{"formula": "KSb₅S₈", "sg": "Pc, No. 7", "xc": "DFT-PBEsol", "volume per atom [Å³/atom]": 25.0}
{"formula": "L12 TiRh₃", "xc": "vdW-DF3-opt2", "volume per atom [Å³/atom]": 13.9, "measured": "volume = 13.96 Å³/atom (diffraction)"}
{"formula": "LiBaF₃", "sg": "Pm3̄m, No. 221", "xc": "PBE0", "volume per atom [Å³/atom]": 12.7}
{"formula": "delta-MoN", "sg": "P63mc", "xc": "AM05", "volume per atom [Å³/atom]": 9.8, "measured": "volume = 10.01 Å³/atom (diffraction)"}